DFT results

Crystal & Space group & System & Method & Remark & Result & observed \\
\hline
Ti4GaSn & P-6m2 & (11-20) surface, 6.9 Å film & r²SCAN & - & DOS near EF (about ±0.2 eV) 1.048 states/eV per atom & - \\
Si4CGe3 & P3m1 & (11-20)-oriented surface, 9.2 Å slab & PBEsol & - & electron affinity 4.47 eV & - \\
AlNiNO & P4/nmm & (101)-oriented surface, 15.6 Å slab & r²SCAN & - & vacuum work function 4.14 eV & - \\
In6P5As & C2 & (100)-oriented surface, 6.3 Å slab & HSE06 & - & electron affinity 4.37 eV & - \\
Sc4AuSeS2 & P2/m & neutral Sc vacancy (next to 1 Au, 3 S and 2 Se), 32-atom cell & LDA & - & DOS near EF (about ±0.4 eV) 0.582 states/eV per atom & - \\
Mo5CuAl2 & P-4m2 & neutral Al vacancy, 32-atom cell & r²SCAN & - & mean radial displacement of the defect's first coordination shell (positive outward) -0.027 Å; maximum change in position of a host atom 0.060 Å & - \\
SrN6 & Fddd & Si substituting for N (3-fold site), 1 in 36 & DD-RSH-CAM & doubtful & calculated largest Eg near the Fermi energy 3.173 eV & - \\
fcc iridium & - & - & r²SCAN+SOC & - & DOS near EF (about ±0.2 eV) 0.880 states/eV per atom; Fermi velocity averaged over the Fermi surface 7.657 10⁵ m/s & - \\
PbCd2ZnSe4 & Cm & (010) surface, 6.4 Å film & HSE06 & - & γ_surf 0.19 J/m2 & - \\
manganese cobalt germanide MnCo4Ge6 & I-42m & (001)-oriented surface, 12.8 Å slab & PBEsol & - & avg. NN distance rNN 2.324 Å; slab thickness between the outermost nuclei 12.39 Å; shortest interatomic distance 2.208 Å & - \\
barium rhodium phosphide BaRh2P2 & I4/mmm & Ir atom occupying a Rh lattice site (Ir_Rh), substituted fraction x = 1/10 & rev-vdW-DF2 & - & DOS near EF (about ±0.4 eV) 0.661 states/eV per atom & - \\
tantalum nickel silicide Ta2NiSi2 & C2/m & (100)-oriented surface, 8.3 Å slab & r²SCAN & - & vacuum work function 4.45 eV & - \\
lutetium platinum phosphide LuPtP & P-6m2 & (11-20)-oriented surface, 6.1 Å slab & r²SCAN+SOC & - & DOS near EF (about ±0.2 eV) 0.312 states/eV per atom & - \\
hafnium arsenide HfAs & Cmcm & (001)-oriented surface, 10.9 Å slab & HISS & - & DOS near EF (about ±0.2 eV) 0.288 states/eV per atom & - \\
ScCoGa3 intermetallic & Pm-3m & - & LDA & - & DOS near EF (about ±0.4 eV) 0.488 states/eV per atom & - \\
Ti3Pd4In2 intermetallic & P-3m1 & (10-10)-oriented surface, 15.4 Å slab & HSE06 & doubtful & vacuum work function 4.14 eV & - \\
open-framework elemental silicon (Si24) & Cmcm & - & HSE06 & - & calculated largest Eg near the Fermi energy 1.025 eV; calculated highest occupied to lowest unoccupied eigenvalue gap 1.025 eV & band gap 1.3 eV (Si24, orthorhombic, direct, approximate value) \\
Pd4Cu3In2 intermetallic & C2/m & (010)-oriented surface, 4.0 Å slab & r²SCAN & - & DOS near EF (about ±0.2 eV) 0.504 states/eV per atom & - \\
titanium indium carbide Ti4In2C & I4_1/amd & - & HSE12s & - & DOS near EF (about ±0.4 eV) 0.579 states/eV per atom & - \\
potassium sodium phosphide KNa2P & Fm-3m & (110)-oriented surface, 10.1 Å slab & HSE12s & doubtful: it includes the strain energy of another functional's geometry & γ_surf 0.35 J/m2 & - \\
Mg4GaSn intermetallic & - & slab cut parallel to the (101) plane, roughly 11 Å in thickness, a {111} face of the cubic parent, outermost magnesium substituted with lithium & MS1 & doubtful & DOS near EF (about ±0.2 eV) 0.487 states/eV per atom & - \\
scheelite-type ZnSrF4 & - & - & PBEsol & - & cell volume per atom 14.3 A^3/atom & volume 14.42 Å³/atom (diffraction) \\
NbIr intermetallic & Pmma & (100)-oriented surface, 20.5 Å slab & HSE06 & - & vacuum work function 4.30 eV & - \\
ordered Sr0.5Ca0.5PdP & Pmm2 & - & WC & doubtful: it includes the strain energy of another functional's geometry & formation energy per atom -1.07 eV atom⁻¹ & - \\
CdAg4Ge2S7 & Cc & Ca atom occupying an Ag lattice site (Ca_Ag) (site 4 of 4), substituted fraction x = 1/8 & r²SCAN & - & energy of substitution -2.75 eV & - \\
scandium silver telluride Sc6AgTe2 & P-62m & (10-10)-oriented surface, 6.7 Å slab & HSE06 & - & vacuum work function 3.18 eV & - \\
ordered Ta0.5Nb0.5W3 & Imm2 & (010)-oriented surface, 4.5 Å slab & r²SCAN & - & DOS near EF (about ±0.2 eV) 1.073 states/eV per atom & - \\
iron zirconium silicide Fe2Zr3Si4 & - & slab cut parallel to the (010) plane, ~8 Å thick, indexed on the ordered crystal's axes & PBEsol & - & DOS near EF (about ±0.2 eV) 0.700 states/eV per atom; spin polarisation near the Fermi level -16.59 %; largest atomic spin magnetic moment 1.885 μB & - \\
V2CrPd & Ama2 & - & SOGGA & doubtful & DOS near EF (about ±0.4 eV) 1.267 states/eV per atom; spin polarisation near the Fermi level -5.74 %; largest atomic spin magnetic moment 1.200 μB; enthalpy of mixing ΔH_mix from the Pm-3n end members Cr3Pd and V3Pd -7.088 meV atom⁻¹ & - \\
In2Ga2AlAs3Sb2 & Cm & - & PBEsol & - & cell volume per atom 27.2 A^3/atom & - \\
ThPo2Br2 & C2/m & (001)-oriented surface, 13.5 Å slab & HSEsol & - & electron affinity 5.08 eV & - \\
SrLaAgIn intermetallic & F-43m & (110)-oriented surface, 5.5 Å slab & PBEsol & - & DOS near EF (about ±0.2 eV) 0.897 states/eV per atom & - \\